NaCaLaBr6 [P3]; HSE06; V/N: 28 Å³ per atom
Ba4AgGaO6 [Cmcm], at 20 GPa; r2SCAN; computed electronic band gap: 2.4 eV
monoclinic Ru4PtNi [Pm], Pm order; r2SCAN; V/N: 13 Å³ per atom
hexagonal Sr2PtCu [P63/mmc], -1.5% biaxial strain in the (0001) plane; PBEsol; V/N: 30 Å³ per atom
orthorhombic Ag2ZnSiS2Te2 [Fmm2]; SG4; density of states within about 0.4 eV of the Fermi energy: 0.074 states/eV per atom
orthorhombic scandium sesquitelluride [Fmm2]; rev-vdW-DF2; formation energy: -1.2 eV/atom
Fe3Pt2Pd5 [P4/mmm]; MN15-L; DOS spin polarization near EF: -54.42 %; maximum site-projected spin moment: 3.433 μ_B
tetragonal NpPt2Ge2 [I4/mmm]; r2SCAN (remark: not the ground state); density of states within about 0.2 eV of the Fermi energy: 0.818 states/eV per atom; DOS spin polarization near EF: 8.80 %; maximum site-projected spin moment: 3.856 μ_B
tetragonal NiZnAs [P4/nmm]; LDA (remark: doubtful: it includes the strain energy of another functional's geometry); energy relative to the F-43m phase: 11.69 meV atom⁻¹
tetragonal K3SiH7 [P4/mbm]; r2SCAN; formation energy: -0.3 eV/atom
tetragonal NaLi2MoO4 [I-4]; PBEsol+DMFT; maximum PM-phase persistent d-shell moment: 0.806 μ_B; maximum instantaneous local moment of a d shell: 1.635 μ_B
tetragonal ferric antimonate [I41md], +1.2% biaxial strain in the (001) plane; PBEsol; V/N: 11 Å³ per atom
rhombohedral HgCdTe2 [R3m], on the lattice of PbCdTe2; r2SCAN; nearest-neighbor distance averaged over all atoms: 2.838 angstrom; Hg-site bond length averaged over the 4 nearest neighbours: 3.007 angstrom
trigonal silicon(IV) selenide [P-3m1]; AFQMC; atomisation energy per atom: 3.726 eV/atom [experiment: SiSe2 (phase not stated): cohesive energy 3.61 eV per atom (heats of formation)]
zinc-blende manganese monotelluride, +0.75% biaxial strain in the (111) plane; PBEsol+SOC; density of states within about 0.2 eV of the Fermi energy: 0.608 states/eV per atom; maximum site-projected spin moment: 4.264 μ_B; highest atom-resolved orbital moment mL in absolute value: 0.030 μ_B [experiment: unstrained MnTe (hexagonal NiAs type, P63/mmc): ordered moment 4.8 μB (for Mn, neutron diffraction)]
trigonal SnPt2S2Se4 [P3m1], +2.4% uniaxial strain along [1-100]; r²SCAN+D3(BJ); strain energy per atom: 4.815 meV atom⁻¹; longitudinal stress in uniaxial tension (+) or compression (−): 3.004 GPa
C16H20S2 [P-1], at 1 GPa; rVV10; computed electronic band gap: 2.3 eV
monoclinic Ag2Al2S3Te [C2], +0.8% uniaxial strain along [001]; evGW0@r²SCAN; computed electronic band gap: 2.9 eV
Sr2RhMnN [P4/mmm]; MACE-MPA-0 (machine-learned potential); Hill shear modulus: 19.91 GPa; VRH-averaged elastic modulus E: 52.73 GPa; elastic modulus C11: 82.71 GPa; elastic modulus C12: 5.31 GPa; elastic modulus C13: 38.54 GPa; elastic modulus C33: 174.5 GPa
orthorhombic Zr2Ti4GeAs2 [Amm2], at 4.5 GPa; HSE06; density of states within about 0.2 eV of the Fermi energy: 0.230 states/eV per atom
tetragonal EuNiSnGe2 [I4mm]; SevenNet-l3i5 (machine-learned potential); formation energy: -0.5 eV/atom
tetragonal MgHg8 [I4/mmm]; HSE06; density of states within about 0.2 eV of the Fermi energy: 0.297 states/eV per atom
SrCaHf2O6 [P4/mmm]; r2SCAN; conduction-band effective mass: 0.50 mₑ
tetragonal BaSrAu2S2Br2 [P4mm]; PBEsol; formation energy: -1.2 eV/atom
orthorhombic Li3NpS4 [Fmmm]; LDA; density of states within about 0.4 eV of the Fermi energy: 0.641 states/eV per atom; DOS spin polarization near EF: 99.61 %; maximum site-projected spin moment: 2.381 μ_B
Ti4TaAl5 [P4/mmm], -1.6% biaxial strain in the (001) plane; PBEsol; computed electronic band gap: 0.0 eV
HfZrVSe6 [R3], on the lattice of HfZrVS6; PBEsol+DMFT; computed electronic band gap: 0.0 eV
tetragonal VFe5Al4 [P4/mmm]; PBEsol; formation energy: -0.4 eV/atom
trigonal Cu3Nb2S8 [P-3m1]; rVV10; formation energy: -0.5 eV/atom
tetragonal Ba4CuAuSb2 [P4/mmm]; PBEsol (remark: without LO-TO splitting); ω_max(Γ): 113 1/cm
orthorhombic silver sesquioxide [Fdd2], +1% biaxial strain in the (100) plane; r2SCAN (remark: doubtful); hole effective mass mh* harmonically averaged over directions: 3.040 mₑ
tetragonal Nb2Sn [I4/mmm]; TPSS (remark: doubtful: it includes the strain energy of another functional's geometry); formation energy: -0.2 eV/atom